| crystal | symmetry | method | volume per atom [A^3/atom] | lab value |
|---|---|---|---|---|
| calcite-type AlBO3 | R-3c | HSE06 | 7.9 | volume 7.91 Å³/atom (diffraction) |
| wurtz-stannite Li2CdGeO4 | - | PBE | 12.1 | volume 11.65 Å³/atom (diffraction) |
| CoCuBe2 intermetallic | P4/mmm | r2SCAN | 9.0 | - |
| BaBi2O4 (barium bismuth oxide) | Cmme | r2SCAN | 18.9 | - |
| K2Al2As2O7 | P-3m1 | r2SCAN+rVV10 | 16.0 | - |
| Na3TmHg2Pb2 intermetallic | R3m | r2SCAN | 25.4 | - |
| Bi3O2S3 | I4/mmm | r2SCAN+rVV10 | 20.5 | volume 20.31 Å³/atom (diffraction) |
| YScS2I2 | Pmm2 | vdW-DF-cx | 31.2 | - |